Computed values

crystal & symmetry & case & theory & remark & result & observed \\
\hline
orthorhombic Ga$_4$AlSb$_5$ & Imm2, No. 44 & +4.5% shear strain between [001] and [010] & MACE-MPA-0 (machine-learned potential) & - & lowest optical phonon at the zone centre (negative if imaginary) 45.74 cm⁻¹ & - \\
tetragonal SrCdBiF & P4/nmm, No. 129 & -2% uniaxial strain along [110] & DFT (r2SCAN) & - & lowest optical phonon at the zone centre (negative if imaginary) 42.53 cm⁻¹ & - \\
rhombohedral YCo$_2$Zn & R3m, No. 160 & - & hybrid DFT (HSE06) & doubtful & lowest optical phonon at the zone centre (negative if imaginary) 103.7 cm⁻¹ & - \\
In2NP & P3m1 & at 0.5 GPa & PET-OMAD-S (machine-learned potential) & - & lowest optical phonon at the zone centre (negative if imaginary) 29.75 cm⁻¹ & - \\
L12 Pt$_3$Al & - & -1.2% biaxial strain in the (001) plane & PET-OMAD-S (machine-learned potential) & - & lowest optical phonon at the zone centre (negative if imaginary) 107.7 cm⁻¹ & - \\
2H-SnS2 & P-3m1 & -1.6% biaxial strain in the (10-10) plane & BEEF-vdW & - & lowest optical phonon at the zone centre (negative if imaginary) 186.2 cm⁻¹ & - \\
Ca3Bi2 & P-3m1 & - & DFT (PBEsol) & - & lowest optical phonon at the zone centre (negative if imaginary) 60.21 cm⁻¹ & - \\
tetragonal In$_5$As$_4$Sb & I$\bar{4}$m2, No. 119 & +1.6% uniaxial strain along [001] & SOGGA & - & lowest optical phonon at the zone centre (negative if imaginary) 33.93 cm⁻¹ & - \\
8H-SiC & P63mc & - & DFT (r2SCAN) & - & lowest optical phonon at the zone centre (negative if imaginary) 114.9 cm⁻¹; mean electronic relative permittivity 6.592; long-wavelength refractive index (mean over directions) 2.567; birefringence (extraordinary less ordinary index) 0.031 & SiC (8-layer polytype, P63mc): size of the birefringence 0.0377 (doped, at 584 nm, interference fringes in a prism); SiC (phase not stated): electronic permittivity 6.7 (approximate), refractive index 2.654 \\
tetragonal ZnPd$_5$Al$_4$ & P4/mmm, No. 123 & - & PET-OMat-S (machine-learned potential) & - & lowest optical phonon at the zone centre (negative if imaginary) 58.72 cm⁻¹ & - \\
hexagonal HfAuAl & P$\bar{6}$m2, No. 187 & - & rev-vdW-DF2 & - & lowest optical phonon at the zone centre (negative if imaginary) 82.13 cm⁻¹ & - \\
cubic Ba$_2$Rh & Fm$\bar{3}$m, No. 225 & - & DFT (r2SCAN) & - & lowest optical phonon at the zone centre (negative if imaginary) 74.33 cm⁻¹ & - \\
cubic PdAl$_2$ & Fm$\bar{3}$m, No. 225 & - & HSE12 & - & lowest optical phonon at the zone centre (negative if imaginary) 237.9 cm⁻¹ & - \\
cubic NiPt$_3$ & Pm$\bar{3}$m, No. 221 & on the lattice of TaPt3 & DFT (r2SCAN) & - & lowest optical phonon at the zone centre (negative if imaginary) 92.29 cm⁻¹ & - \\
rhombohedral In$_3$Ga$_5$P$_2$As$_6$ & R3m, No. 160 & +1.2% shear strain between [1-100] and [0001] & PET-OMAD-S (machine-learned potential) & - & lowest optical phonon at the zone centre (negative if imaginary) 24.41 cm⁻¹ & - \\
orthorhombic hafnium disilicide (HfSi$_2$) & Cmcm, No. 63 & on the lattice of NbSi2 & PET-OMat-S (machine-learned potential) & - & lowest optical phonon at the zone centre (negative if imaginary) 126.0 cm⁻¹ & - \\